Pr-123 (Ba2PrCu3O7): calculated and measured properties

### Density
| source | value | notes |
|---|---|---|
| PBEsol | 6.923 g/cm³ | calculated |
| expt. | 6.71 g/cm³ | - |

### Volume
| source | value | notes |
|---|---|---|
| PBEsol | 13.25 Å³/atom | calculated |
| CHGNet 0.3.0 (machine-learned potential) | 14.12 Å³/atom | calculated |
| expt. | 13.70 Å³/atom | diffraction |
| expt. | 13.85 Å³/atom | diffraction |